Calculated properties

- zinc-blende boron phosphide, -4.5% (111) biaxial strain: PET-MAD-S 1.6 (machine-learned potential) average κL at 300 K 764.9 W/(m K), phonon thermal conductivity κph in the plane normal to c at 300 K 794.1 W/(m K), κL,c(300 K) 706.4 W/(m K), directionally averaged lattice thermal conductivity at 300 K without isotope scattering 885.0 W/(m K); vs experiment: unstrained BP (F-43m): thermal conductivity = 350 W/(m K) (300 K), thermal conductivity = 540 W/(m K); unstrained BP (zincblende, F-43m): thermal conductivity = 4.6 W/(cm K)
- GaAl2As3 [No. 156]: PET-OMAD-S (machine-learned potential) average κL at 300 K 34.36 W/(m K), phonon thermal conductivity κph in the plane normal to c at 300 K 36.45 W/(m K), κL,c(300 K) 30.18 W/(m K), directionally averaged lattice thermal conductivity at 300 K without isotope scattering 34.67 W/(m K)
- zinc-blende gallium arsenide [No. 216], at p = 1.5 GPa: PBEsol average κL at 300 K 40.46 W/(m K), directionally averaged lattice thermal conductivity at 300 K without isotope scattering 41.37 W/(m K); vs experiment: GaAs (F-43m) at ambient pressure: thermal conductivity = 46 W/(m K) (typical value)
- Ca3PCl3 [Pm-3m]: PET-MAD-S 1.6 (machine-learned potential) average κL at 300 K 4.309 W/(m K), directionally averaged lattice thermal conductivity at 300 K without isotope scattering 4.376 W/(m K)
- rock-salt CaS [Fm-3m], at 3 GPa: PET-OMAD-S (machine-learned potential) average κL at 300 K 32.96 W/(m K), directionally averaged lattice thermal conductivity at 300 K without isotope scattering 35.04 W/(m K)
- B2PN [No. 115]: PBEsol average κL at 300 K 117.0 W/(m K), phonon thermal conductivity κph in the plane normal to c at 300 K 118.4 W/(m K), directionally averaged lattice thermal conductivity at 300 K without isotope scattering 124.0 W/(m K)
- K2PtC2 [No. 164]: PET-OMAD-S (machine-learned potential) average κL at 300 K 6.218 W/(m K), phonon thermal conductivity κph in the plane normal to c at 300 K 2.025 W/(m K), κL,c(300 K) 14.60 W/(m K), directionally averaged lattice thermal conductivity at 300 K without isotope scattering 6.288 W/(m K)
- calcite CaCO3 [R-3c]: PET-MAD-S 1.6 (machine-learned potential) average κL at 300 K 3.288 W/(m K), phonon thermal conductivity κph in the plane normal to c at 300 K 3.154 W/(m K), κL,c(300 K) 3.558 W/(m K), directionally averaged lattice thermal conductivity at 300 K without isotope scattering 3.306 W/(m K); vs experiment: thermal conductivity = 3.4 W/(m K) (calcite), thermal conductivity = 0.0429 W/(cm K) (calcite, single crystal, in the basal plane, 273.2 K), thermal conductivity = 5.44 W/(m K) (calcite, single crystal, along c, 273 K)
- MgTe [F-43m]: PBEsol average κL at 300 K 11.17 W/(m K), directionally averaged lattice thermal conductivity at 300 K without isotope scattering 11.52 W/(m K)
- 2H-CuInO2 [P63/mmc], at 2 GPa: PET-MAD-S 1.6+D3(BJ) (machine-learned potential) average κL at 300 K 15.64 W/(m K), phonon thermal conductivity κph in the plane normal to c at 300 K 14.64 W/(m K), κL,c(300 K) 17.66 W/(m K), directionally averaged lattice thermal conductivity at 300 K without isotope scattering 15.88 W/(m K)
- wurtzite zinc sulfide, +1% (0001) biaxial strain: PET-OMat-S (machine-learned potential) average κL at 300 K 27.82 W/(m K), phonon thermal conductivity κph in the plane normal to c at 300 K 27.32 W/(m K), κL,c(300 K) 28.81 W/(m K), directionally averaged lattice thermal conductivity at 300 K without isotope scattering 29.82 W/(m K); vs experiment: unstrained ZnS (cubic, F-43m): thermal conductivity = 0.27 W/(cm K) (300 K); unstrained ZnS (sphalerite, F-43m): thermal conductivity = 26.6 W/(m K); unstrained ZnS (wurtzite, P63mc): thermal conductivity = 27 W/(m K) (in the basal plane)
- zinc-blende GaP [F-43m], -0.75% biaxial strain in the (001) plane: PET-OMAD-S (machine-learned potential) average κL at 300 K 102.0 W/(m K), phonon thermal conductivity κph in the plane normal to c at 300 K 100.4 W/(m K), κL,c(300 K) 105.1 W/(m K), directionally averaged lattice thermal conductivity at 300 K without isotope scattering 114.0 W/(m K); vs experiment: unstrained GaP (F-43m): thermal conductivity = 100 W/(m K) (300 K), thermal conductivity = 110 W/(m K) (300 K); unstrained GaP (cubic, F-43m): thermal conductivity = 0.77 W/(cm K) (300 K)
- wurtzite AlAs [P63mc]: PET-OMAD-S (machine-learned potential) average κL at 300 K 57.15 W/(m K), phonon thermal conductivity κph in the plane normal to c at 300 K 56.70 W/(m K), κL,c(300 K) 58.04 W/(m K), directionally averaged lattice thermal conductivity at 300 K without isotope scattering 57.15 W/(m K); vs experiment: AlAs (F-43m): thermal conductivity = 84 W/(m K) (bulk, approximate value); AlAs (zincblende, F-43m): thermal conductivity = 91 W/(m K) (298 K)
- rock-salt CaTe [Fm-3m], at 6 GPa: PBEsol average κL at 300 K 32.52 W/(m K), directionally averaged lattice thermal conductivity at 300 K without isotope scattering 36.27 W/(m K)
- KNa2Sb [No. 225]: PET-MAD-S 1.6 (machine-learned potential) average κL at 300 K 1.418 W/(m K), directionally averaged lattice thermal conductivity at 300 K without isotope scattering 1.420 W/(m K)
- Ga2SeS [No. 160]: PET-OMAD-S+D3(BJ) (machine-learned potential) average κL at 300 K 15.02 W/(m K), phonon thermal conductivity κph in the plane normal to c at 300 K 20.98 W/(m K), κL,c(300 K) 3.075 W/(m K), directionally averaged lattice thermal conductivity at 300 K without isotope scattering 15.79 W/(m K)